When a neutral Zn vacancy in ScZnRhO4 (Imma) (28-atom cell) is calculated with DFT (r2SCAN), the avg. 1NN radial relaxation around the defect (+ outward, − inward) is 0.114 angstrom and the displacement d_max of the most displaced host atom is 0.138 angstrom.

When the (100) surface of CsRb4Br5 (I4/mmm) (9.8 Å film) is calculated with HISS+SOC, the theoretical minimum direct band gap is 5.169 eV.

When the (11-20) surface of ordered Nb2BSn0.5Ge0.5 (P-6m2, No. 187) (thickness t = 4.9 Å) is calculated with hybrid DFT (HSE06), the theoretical band gap is 0.00 eV.

When the Y-Au compound YAu3 (Pmmn, No. 59) is calculated with DFT (r2SCAN), the unit cell dimension a is 5.015 angstrom, the unit-cell parameter b is 6.203 angstrom, the lattice parameter c is 5.102 angstrom, the ρ_calc is 14.22 g cm⁻³, the mean NN distance is 2.941 angstrom and the average distance from Y to its 12 nearest neighbors is 3.045 angstrom.

When the (110) surface of Ca3Al2Ge4 (C2/m) (3.8 Å film) is calculated with hybrid DFT (HSE06), the ionisation energy is 3.45 eV.

We ran DFT (r2SCAN) on the (110) surface of Sr2Ta2O7 (strontium tantalum oxide) (C2/m, No. 12) (thickness t = 16.7 Å) and found that its ionisation energy is 6.31 eV.

We ran PET-OMat-S (machine-learned potential) on the W_Nb defect in Ca-Nb-Ru compound CaNb2Ru3 (P4/mmm, No. 123) (on 1 of 8 sublattice sites) and found that its substitutional energy is 0.93 eV.

We ran r2SCAN+rVV10 on a neutral Ge vacancy (site 4 of 8) in TaMo2RuGe8 (Pm) (24-atom cell, from the pure elements) and found that its E_form is 2.94 eV.

When the Mn-Co compound Mn3Co7 (P4/mmm, No. 123) is calculated with hybrid DFT (HSE06) (remark: not the ground state; doubtful: it includes the strain energy of another functional's geometry), the formation energy is 0.25 eV per atom.

We ran DFT (r2SCAN) on VPd7 (I4/mmm) and found that its formation energy is -0.18 eV per atom.

When the Y-Lu-Au compound Y2LuAu5 (Amm2, No. 38) is calculated with OFR2, the formation energy is -0.84 eV per atom.

We ran DFT (r2SCAN) on ordered In0.4Ga0.4Al0.2N (C2, No. 5) and found that its conduction-band effective mass is 0.15 m_0.

When the Pb_Mg defect (site 2 of 6) in Mg-Y-Cu compound Mg4YCu (Cmmm, No. 65) (on 1 of 32 sublattice sites) is calculated with DFT (PBEsol), the mean density of states in a window of roughly ±0.4 eV centred on E_F is 0.527 states/eV per atom.

We ran DFT (PBEsol) on the B_N defect (site 1 of 2) in hexagonal Cr2N (11.1% B-doped) (remark: doubtful) and found that its total spin magnetic moment of the cell is 2.898 μB.

We ran SG4 on the Ca-Ru-Zn compound Ca2RuZn6 (P-3m1, No. 164) and found that its mean density of states in a window of roughly ±0.2 eV centred on E_F is 0.416 states/eV per atom.

When Ge substituting for In (site 1 of 2) in In3GaAl2Sb6 (P2) (1 in 6) is calculated with DFT (r2SCAN) (remark: doubtful), the substitutional energy is 1.22 eV.

When the (10-11) surface of Mo-Pd compound MoPd4 (R-3m, No. 166) (thickness t = 4.7 Å) is calculated with HSE03, the E_vac − E_F is 4.78 eV.

We ran DFT (PBEsol) on Lu2Sc2CS3 (Cmmm, No. 65) and found that its formation energy is -1.69 eV per atom.

When Cd3SSe2 (P3m1) is calculated with DFT (r2SCAN), the unit cell dimension a is 4.278 angstrom and the lattice parameter c is 20.98 angstrom.

We ran hybrid DFT (HSE06) on the (100) surface of ordered Mg0.4Cd0.2Zn0.4S (I-4m2, No. 119) (thickness t = 5.9 Å) and found that its theoretical minimum direct band gap is 3.379 eV.

We ran hybrid DFT (HSE06) on the Bi_Sn defect (site 2 of 3) in La-Pd-Cu-Sn compound La2PdCu3Sn4 (C222, No. 21) (on 1 of 12 sublattice sites) (remark: doubtful: it includes the strain energy of another functional's geometry) and found that its substitutional energy is 0.23 eV.

When the (110) surface of Nb5Te4 (niobium telluride) (I4/m, No. 87) (thickness t = 21.8 Å) is calculated with r2SCAN+SOC, the mean density of states in a window of roughly ±0.2 eV centred on E_F is 0.551 states/eV per atom.

We ran r2SCAN+rVV10 on the (010) surface of FePdSb4 (iron palladium antimonide) (P2_1/c, No. 14) (thickness t = 12.7 Å) (remark: doubtful: the cells may differ in a second way, such as a distortion that only some of them made, so their differences needn't come from the stated change) and found that its E_vac − E_F is 4.38 eV.

When the Ti-V-Mn-Cu compound Ti6V6MnCu2 (Fmmm, No. 69) is calculated with PET-OMat-S (machine-learned potential), the shear sound speed (polycrystalline) is 2.314 km/s and the Debye temperature (elastic) is 320.6 K.

We ran DFT (PBEsol) on Gd2AgZn (P4/mmm) and found that its unit cell dimension a is 3.586 angstrom, its lattice parameter c is 7.079 angstrom, its ρ_calc is 8.899 g cm⁻³, its mean NN distance is 3.077 angstrom and its shortest nearest-neighbor distance is 3.061 angstrom.

When ordered ZnSe0.5Te0.125S0.375 (R3m, No. 160) is calculated with DFT (PBEsol), the harmonic average of the effective mass of holes over crystal directions is 0.258 m_0 and the excess enthalpy over a mechanical mixture of R3m Zn2SeTe and R3m Zn2SeS is 13.11 meV/atom.

We ran DFT (r2SCAN) on the Mg-In-Sn compound MgIn6Sn2 (P-3m1, No. 164) and found that its formation energy is 0.03 eV per atom.

When LaAlPbGe (lanthanum aluminum lead germanide) (P3m1, No. 156) is calculated with DFT (r2SCAN), the mean density of states in a window of roughly ±0.4 eV centred on E_F is 0.456 states/eV per atom, the highest Gamma-point phonon wavenumber of the calculated cell is 290.4 cm^-1 and the excess enthalpy over a mechanical mixture of P-3m1 LaAlGe2 and P-3m1 LaAlPb2 is 53.94 meV/atom.

When wolframite InTaO4 (P2/c, No. 13) is calculated with SevenNet-0 (machine-learned potential), the volume per atom is 12.5 Å³ per atom. Measurements on it find a volume of 11.98 Å³/atom (diffraction).

When HfZrMoN3 (P63mc) is calculated with vdW-DF3-opt2, the mean density of states in a window of roughly ±0.4 eV centred on E_F is 0.467 states/eV per atom.

We ran DFT (PBEsol) on the Se_Ga defect in zinc-blende GaP (F-43m, No. 216) (6.25% Se-doped) and found that its total spin magnetic moment of the cell is 1 μB and its maximum spin magnetic moment on a single atom is 0.238 μB.

We ran DFT (r2SCAN) on the (11-20) surface of MgHfSn2 (R-3m) (8.3 Å film) and found that its mean density of states in a window of roughly ±0.2 eV centred on E_F is 0.486 states/eV per atom.